Calculated properties

| Crystal | Space group | System | Functional | Remark | Result | observed |
|---|---|---|---|---|---|---|
| SrZrGeO₅ | C2/c | Sn_Zr, 1 out of 4 | HSE06 | - | computed widest gap near the Fermi level 5.420 eV; computed gap between filled and empty levels 5.420 eV | - |
| trilead tetraoxide | Pbam | - | DD-RSH-CAM | - | computed widest gap near the Fermi level 2.607 eV; computed gap between filled and empty levels 2.607 eV | Pb3O4 (red lead, P42/mbc): band gap 2.25 eV |
| CoCuSn₄ | R-3m | - | SevenNet-l3i5 (machine-learned potential) | - | bulk modulus 70 GPa | - |
| H₆SeSBr₂ | R3m | - | r2SCAN+D3(BJ) | doubtful: it relaxed to a cell whose proportions differ from the given one's by over 8% | hole mass (harmonic mean over directions) 0.811 m_e; shear modulus (Hill average) 8.39 GPa; Young's modulus (Hill average) 21.72 GPa; elastic constant C11 40.71 GPa; elastic constant C12 15.99 GPa; elastic constant C13 13.09 GPa | - |
| Ba₂CuGa₃Ge₄ | C222 | Si_Ga (4-fold site), 1 out of 9 | r2SCAN | - | lattice constant c 10.12 Å; mean distance from the doped site to its 4 nearest neighbours 2.592 Å; change in volume per atom -0.087 % | - |
| InGaAsSb | P4mm | - | PBEsol | - | density of states within about 0.2 eV of the Fermi level 0.362 states/eV per atom; mean Fermi velocity 8.315 10⁵ m/s | - |
| (010)-oriented WHg₂TlF₆ surface | Immm | film thickness 7.8 Å | r2SCAN | - | surface energy 0.1 J/m² | - |
| (100)-oriented Rb₄IrO₄ surface | I4/m | film thickness 12.2 Å | MACE-MPA-0 (machine-learned potential) | not the ground state | surface energy 0.4 J/m² | - |
| FeAs₂O | Pmc2₁ | neutral V_As (4-fold site), 32 atoms per supercell | r2SCAN+rVV10 | - | net spin moment of the cell 1 μB; largest spin moment on one atom 3.254 μB | - |
| CsLaCdTe₃ | Cmcm | neutral V_Te (5-fold site), pure-element reservoirs, 36-atom supercell | HSE06 | doubtful: it includes the strain energy of another functional's geometry | defect formation energy 2.5 eV | - |
| cubic BaF2 | Fm-3m | (110) surface, 8.7 Å film | r2SCAN | - | ionization potential 6.8 eV | - |
| HfCoGe | P4/nmm | - | r2SCAN-L | - | density of states within about 0.4 eV of the Fermi level 0.669 states/eV per atom | - |
| Ca₄La₃YIr₄Zn₄ | C2 | - | PBEsol | - | energy of formation -0.4 eV per atom | - |
| celestine (strontium sulphate) | Pnma | (001)-oriented surface, film thickness 6.9 Å | PBEsol | - | ionization potential 7.2 eV | - |
| CrMn2Ni | Fm-3m | Nb substituting for Cr, 1 in 8 | r2SCAN | doubtful | density of states within about 0.4 eV of the Fermi level 0.583 states/eV per atom; spin polarisation near the Fermi level 4.13 %; net spin moment of the cell 44.75 μB; largest spin moment on one atom 3.788 μB | - |
| Ge4Sn3Si3C6 | Cm | - | PBEsol | - | volume 15 Å³ per atom | - |
| Co3AuSn2 | P-3m1 | (10-10) surface, 3.7 Å film | HSE06 | doubtful: it includes the strain energy of another functional's geometry | surface energy 0.5 J/m² | - |
| BaSrMn₂O₅ | P4/mmm | Ni_Mn, 1 out of 8 | N12 | not the ground state | density of states within about 0.4 eV of the Fermi level 0.325 states/eV per atom; spin polarisation near the Fermi level 1.77 %; net spin moment of the cell 25.37 μB; largest spin moment on one atom 3.318 μB | - |
| Ca₂CdSb₂ | Pnma | - | PBEsol | - | energy of formation -0.8 eV per atom | - |
| (100)-oriented CsCo₂S₂ surface | I4/mmm | film thickness 7.4 Å | LDA | - | density of states within about 0.2 eV of the Fermi level 0.678 states/eV per atom; largest spin moment on one atom 0.000 μB | - |
| americium trichloride | P6₃/m | - | OFR2 | doubtful: it includes the strain energy of another functional's geometry | energy of formation -2.2 eV per atom | formation enthalpy -978 kJ/mol (solution calorimetry) |
| (11-20)-oriented V₄ZnC₂S surface | P-6m2 | film thickness 6.0 Å | HSE06 | - | computed band gap 0.0 eV | - |
| NiCuSn2 | P-3m1 | (10-10) surface, 13.9 Å film | HSE06 | - | work function 4.3 eV | - |
| HfSn2S6 | P-3m1 | neutral Li interstitial, 36-atom cell, from the pure elements | HSE06+D3(BJ) | doubtful: it includes the strain energy of another functional's geometry | defect formation energy -1.7 eV | - |
| Y₃FeAl₃Sn₂ | P-62m | neutral Fe_Sn, 27 atoms per supercell | PBEsol+DMFT | - | largest lasting moment of a d shell in the paramagnet 1.292 μB; largest instantaneous moment of a d shell 2.080 μB | - |
| Ta₃MnRu₂ | - | (110) film, ≈9 Å thick, Mn → V substitution at the outermost Mn sites | PBEsol | - | computed band gap 0.0 eV | - |
| ScZrN₂ | P4/mmm | - | HSE12s | - | density of states within about 0.4 eV of the Fermi level 0.179 states/eV per atom | - |
| (11-20)-oriented ZnGa₄As₄S surface | R3m | film thickness 7.9 Å | mBEEF | doubtful: it includes the strain energy of another functional's geometry | surface energy 0.6 J/m² | - |
| Bi₈Se₃ | C2/m | Te_Se (6-fold site), 1 out of 9 | r2SCAN+D4 | - | substitution energy 0.4 eV | - |
| (001)-oriented pyrite-type iron ditelluride surface | - | film thickness 9.3 Å | r2SCAN+rVV10 | - | electron affinity 4.3 eV | - |
| Mg4ZnGa | P4/mmm | (110) surface, 4.6 Å film | HSE06 | doubtful: it includes the strain energy of another functional's geometry | surface energy 0.7 J/m² | - |
| MgRhCu₂ | P4/mmm | neutral Nᵢ, pure-element reservoirs, 32-atom supercell | LDA | doubtful: it includes the strain energy of another functional's geometry | defect formation energy -0.8 eV | - |